First-principles data

BaAuPdGe2 [#119] | DFT (r2SCAN) | formation enthalpy -0.6 eV/atom
Mg2HfZrCo2Ga2 [#115], using the Mg2HfZrRh2Ga2 cell parameters | DFT (r2SCAN) | density of states N(E) averaged over approximately E_F ± 0.2 eV 0.390 states/eV per atom | spin polarisation in the vicinity of the Fermi level -22.27 % | largest on-site spin moment 1.679 μ_B
GeSi7C2 [#8] | DFT (r2SCAN) | volume 16 Å^3/atom
Hf2AlO5 [Cmcm] | hybrid DFT (HSE06) | calculated bandgap 0.0 eV
Sn3SeS3Te2 [#156] | HSEsol | density of states N(E) averaged over approximately E_F ± 0.2 eV 0.151 states/eV per atom
PuPt3 [P4/mmm] | HISS (remark: not the ground state) | net magnetic moment μ 0.0 μB per atom
Co7Ag [#42], (001) in-plane biaxial strain of +3% | MACE-MPA-0 (machine-learned potential) | total energy per atom referenced to zero strain 18.65 meV atom⁻¹ | mean in-plane stress σ_∥ (positive = tensile) 8.026 GPa
MgIrRuFeC [#47] | hybrid DFT (HSE06) (remark: not the ground state) | bulk elastic modulus 208 GPa
BaSrNi2Zn2Ge4 [#21], 4 GPa | DFT-LDA | density of states N(E) averaged over approximately E_F ± 0.2 eV 0.481 states/eV per atom
Rb2TlAs [Amm2] | CAM-B3LYP | volume 40 Å^3/atom
aluminium tetraoxycarbide [#36], uniaxial strain ε = +1% along [100] | DFT-LDA | volume 12 Å^3/atom; vs expt.: unstrained Al4CO4 (Cmc21): volume 12.46 Å³/atom (diffraction)
Sc2Mg3Ge [Pm] | r2SCAN+SOC (remark: doubtful: it includes the strain energy of another functional's geometry) | formation enthalpy -0.2 eV/atom
zinc iron oxide [#141] | MACE-MPA-0 (machine-learned potential) (remark: doubtful) | bulk elastic modulus 155 GPa; vs expt.: ZnFe2O4 (spinel, Fd-3m): bulk modulus 180 GPa (powder, 298 K, isothermal, 2nd-order Birch-Murnaghan fit, K'=4 fixed, high-pressure X-ray diffraction)
CoNiAs [P-62m] | DFT (PBEsol) | formation enthalpy -0.2 eV/atom
NbSeSH [#160], [11-20] axis strained by -4.5%, remaining dimensions unchanged | AM05 (remark: doubtful) | conduction-band effective mass 0.59 m0
Ca2Cu2Cr2TeS5 [#6] | WC | largest on-site spin moment 3.159 μ_B
Ga6BAs7 [#160] | GFN1-xTB (tight binding) | volume 22 Å^3/atom
InNbF8 [#38] | r2SCAN+D3(BJ) | energy at which optical absorption first reaches 10 per micrometre 5.509 eV | reflectance at 589 nm 6.455 % | refractive index at 589 nm 1.681 | imaginary part of the refractive index at 589 nm 0.000 | refractive index at 193 nm 2.154 | imaginary part of the refractive index at 193 nm 0.354
Sr4Al5Sn [Amm2] | rMS-RPBEl | density of states N(E) averaged over approximately E_F ± 0.2 eV 0.421 states/eV per atom
HfRh4Ag2Si [#123] | MACE-MPA-0 (machine-learned potential) | volume 15 Å^3/atom
face-centered cubic nickel | MACE-MPA-0 (machine-learned potential) | bulk elastic modulus 216 GPa; vs expt.: bulk modulus 180 GPa (fcc, approximate value)
CaPb4Te5 [#87] | PET-OMat-S (machine-learned potential) | G_H 19.48 GPa | Young's modulus E in the Hill approximation 50.12 GPa | elastic tensor component C11 83.52 GPa | elastic tensor component C12 22.76 GPa | elastic tensor component C13 11.23 GPa | elastic tensor component C33 94.69 GPa
Al2Se5 [C2/m], at 1.5 GPa | DFT-LDA | direction-averaged hole mass m_h (harmonic mean) 0.725 m0
C10H11NTe [#2] | optPBE-vdW | conduction-band effective mass 2.46 m0
TaV2MoO6 [#146], (0001) in-plane biaxial strain of +0.8% | DFT (r2SCAN) (remark: doubtful: the cells may differ in a second way, such as a distortion that only some of them made, so their differences needn't come from the stated change) | net magnetic moment μ 0.5 μB per atom
Ba2CuAgSb2 [#187], uniaxial strain ε = -2% along [11-20] | DFT (r2SCAN) | volume 30 Å^3/atom
C32H34N2O2Se2 [P-1] | HSE06+D3(BJ) | conduction-band effective mass 2.54 m0
Ta3CrAl2C2 [#156] | HISS | elastic tensor component C33 351.0 GPa | elastic tensor component C44 181.7 GPa | ν_H 0.235 | aggregate compressional wave velocity V_P 6.149 km/s | transverse sound velocity v_t of the polycrystalline aggregate 3.619 km/s | Θ_D (elastic) 504.5 K
CdCN2 [P21/c], on the lattice of HgCN2 | DFT-LDA (remark: doubtful) | direction-averaged hole mass m_h (harmonic mean) 1.769 m0
rocksalt gallium mononitride [#225], (110) in-plane biaxial strain of -1.5% | r2SCAN+rVV10 | volume 9 Å^3/atom; vs expt.: unstrained GaN (P63mc): volume 11.52 Å³/atom (diffraction)
Hf3PdCu2Zn3 [#189] | WC (remark: doubtful: it includes the strain energy of another functional's geometry) | formation enthalpy -0.3 eV/atom
V7Ni [#139] | WC | density of states N(E) averaged over approximately E_F ± 0.2 eV 0.990 states/eV per atom